| Formula | Symmetry | System | Theory | Remark | Result | experimental value |
|---|---|---|---|---|---|---|
| Sn3Se2I2 | No. 12 | - | SCAN+rVV10 | doubtful: it includes the strain energy of another functional's geometry | ΔHf -0.51 eV per atom | - |
| VSn | No. 65 | - | r2SCAN+D3(BJ) | - | mean atomic volume 19.4 Å3/atom | - |
| 2H-tungsten ditelluride | No. 194 | +1.6% uniaxial strain along [0001] | vdW-DF-cx | - | mean atomic volume 25.4 Å3/atom | - |
| Ca2VO4 | No. 139 | on the lattice of Sr2VO4 | PBEsol | - | net spin moment 0.12 Bohr magnetons per atom | - |
| ordered Cd0.25Zn0.75S | No. 160 | at 0.5 GPa | HSE06 | - | mean atomic volume 21.1 Å3/atom | - |
| beta-tin | No. 141 | +0.8% biaxial strain in the (100) plane | HSE06 | - | calculated band gap 0.00 eV | unstrained Sn (I41/amd): band gap 0 eV (a metal, no gap) |
| ordered LiIn0.5Ga0.5Se2 | No. 82 | - | PET-OMat-S+D3(BJ) (machine-learned potential) | - | bulk modulus B0 38 GPa | - |
| La3YO4Br2I2 | No. 107 | - | rVV10 | - | ΔHf -3.15 eV per atom | - |